DFT results

PBEsol gives Te substituting for As in In3NPAs in P3m1 (1 in 9) a density of states within about 0.4 eV of the Fermi level of 0.105 states/eV per atom.

PBEsol predicts that the (110) surface of PdZnAl in F-43m (4.1 Å film) has a work function of 4.34 eV.

PBEsol predicts that Au substituting for Co in IrCoAl2 in P4/mmm (12.5% Au) has a density of states within about 0.4 eV of the Fermi level of 0.376 states/eV per atom, a spin polarisation near the Fermi level of 4.01 %, a net spin moment of the cell of 1.206 μB and a largest spin moment on one atom of 0.288 μB.

revTPSS predicts that a (001)-oriented slab of indium tantalate (ca. 8 Å thick, outermost oxygen exchanged for tellurium) has an ionization energy of 4.78 eV.

PET-MAD-S 1.6 (machine-learned potential) predicts that C3HfTa2 in P-3m1 has a formation energy of -0.89 eV per atom.

HSE06@PBE gives wurtzite magnesium selenide(10-10) surface in P63mc (7.3-Å-thick slab) a computed band gap of 3.70 eV. When bulk MgSe (zinc blende, F-43m) is measured, the band gap is 4.05 eV (300 K).

LDA gives silver(II,III) oxide(010) surface in P21/c (13.8-Å-thick slab) a work function of 6.47 eV.

WC predicts that gallium antimonide(110) surface in P4/mmm (11.6-Å-thick slab) (remark: doubtful: it includes the strain energy of another functional's geometry) has a surface energy of 0.45 J/m².

MACE-MPA-0 (machine-learned potential) predicts that CuSbSr in P63/mmc has a volume of 26.3 Å³ per atom.

r2SCAN0 predicts that Sn on the Al site (Sn_Al) (site 2 of 3) in ordered Ga0.5Al1.5O3 in R3 (16.7% Sn-doped) has a computed widest gap near the Fermi level of 3.304 eV, a computed gap between filled and empty levels of 1.244 eV and a largest spin moment on one atom of 0.371 μB. In the lab, Ga0.5Al1.5O3 (alloy, R-3c) shows a band gap of 7.88 eV (film, XPS energy-loss onset).

LAK predicts that a neutral missing Ni atom (v_Ni) (site 2 of 2) in FeNi3 in I4/mmm (simulation box of 32 atoms) (remark: doubtful) has a net spin moment of the cell of 40.82 μB.

PBEsol predicts that the (100) surface of Fe2InSb in P21 (10.0 Å film) has a work function of 4.40 eV.

rSCAN gives the (0001) surface of 4H-Au in P63/mmc (16.7 Å film) a density of states within about 0.2 eV of the Fermi level of 0.295 states/eV per atom.

SevenNet-l3i5+D3(BJ) (machine-learned potential) predicts that quartz-type germania has a formation energy of -1.65 eV per atom. In experiments on GeO2 (P3121), the formation enthalpy is -550 kJ/mol (298 K, thermochemical tables).

PBEsol gives dicobalt arsenide in Pnma a magnetic moment of 0.10 μB per atom.

rSCAN predicts that GeSi15 in P3m1 has a computed widest gap near the Fermi level of 0.560 eV and a computed gap between filled and empty levels of 0.560 eV.

PBEsol gives M'-yttrium tantalate(010) surface (16.3-Å-thick slab) an ionization energy of 7.64 eV.

PBE+D3(BJ) predicts that P on the S site (P_S) in Pt3S2Se4 in C2/m (1 of 6 replaced) (remark: doubtful: the average over energy may be far from the value at the Fermi level itself, and can even change the other way) has a density of states within about 0.4 eV of the Fermi level of 0.207 states/eV per atom.

PBE+D3(BJ) gives a sheet of CuHFCl in R3m (2 layers) (remark: doubtful) a work function of 9.24 eV.

r2SCAN+rVV10 gives sodium iron trifluoride(110) surface in Cmcm (12.1-Å-thick slab) (remark: doubtful: differences from other cells or methods may come from unequal k-meshes, smearings or other settings) a largest spin moment on one atom of 3.473 μB.

PBE gives H on the O site (H_O) (next to 3 Ca and 3 Sr) in CaO3Sr2 in P-3m1 (-2.4% biaxial strain in the (0001) plane (cubic {111}), 1 in 12 substituted) (remark: doubtful) a net spin moment of the cell of 0.374 μB and a largest spin moment on one atom of 0.019 μB.

MACE-MPA-0 (machine-learned potential) predicts that beta-NaFeO2-type magnesium silicon nitride has a formation energy of -1.24 eV per atom.

PBEsol gives the (010) surface of ScGe in Cmcm (10.0 Å film) a work function of 2.85 eV.

PBEsol predicts that ordered Hg0.5Zn0.5S in P3m1 has a computed widest gap near the Fermi level of 0.247 eV and a computed gap between filled and empty levels of 0.247 eV.